{"compound": "ordered AlP₀.₂₅As₀.₂₅Sb₀.₅", "space_group": "P4̄m2", "method": "r2SCAN meta-GGA", "volume [Å3/atom]": 25.4}
{"compound": "Ba2AuSb", "space_group": "Fm-3m", "system": "+1.5% biaxial strain in the (001) plane", "method": "DFT (PBEsol)", "volume [Å3/atom]": 34.1}
{"compound": "Li3VSe2Te2", "space_group": "Cmm2", "method": "MACE-MPA-0 (machine-learned potential)", "volume [Å3/atom]": 33.3}
{"compound": "NaCsSeO4", "space_group": "I-4", "method": "SevenNet-0 (machine-learned potential)", "volume [Å3/atom]": 24.2}
{"compound": "chalcopyrite ZnGeAs2", "space_group": "I-42d", "method": "mBEEF", "volume [Å3/atom]": 22.8, "experimental value": "volume 22.40 Å³/atom (diffraction)"}
{"compound": "PbAsO₂I", "space_group": "Cmcm", "method": "DFT (PBEsol)", "volume [Å3/atom]": 20.4}
{"compound": "KNa₂Bi", "space_group": "Fm3̄m", "method": "PBEsol+D3(BJ)", "volume [Å3/atom]": 27.7}
{"compound": "GaBiS₂", "space_group": "P2/c", "method": "PET-OMat-S (machine-learned potential)", "volume [Å3/atom]": 23.3}
{"compound": "Ca2CdNSb", "space_group": "P4/mmm", "method": "r2SCAN meta-GGA", "volume [Å3/atom]": 21.5}
{"compound": "MgYAu₂Cd₂", "space_group": "P3̄m1", "system": "under biaxial strain of +1% in the (0001) plane", "method": "HSE06 hybrid DFT", "volume [Å3/atom]": 21.7}
{"compound": "Cs₆Ag₃AuI₂", "space_group": "I4mm", "method": "AM05", "volume [Å3/atom]": 44.2}
{"compound": "beta-silicon nitride", "system": "uniaxially strained by -2% along [0001]", "method": "r2SCAN meta-GGA", "volume [Å3/atom]": 10.3, "experimental value": "unstrained Si3N4 (P63/m): volume 10.39 Å³/atom (150 K, diffraction)"}
{"compound": "Sr₂MnO₃", "space_group": "Immm", "method": "DFT (PBEsol)", "volume [Å3/atom]": 14.2}
{"compound": "CsRbLi2TiSe4", "space_group": "P2", "method": "PET-OMAD-S+D3(BJ) (machine-learned potential)", "volume [Å3/atom]": 26.3}
{"compound": "ordered ZrS₁.₅Se₀.₅", "space_group": "Pm", "method": "vdW-DF-cx", "volume [Å3/atom]": 23.0}
{"compound": "SiPb", "space_group": "Iba2", "method": "PET-MAD-S 1.6 (machine-learned potential)", "volume [Å3/atom]": 27.5}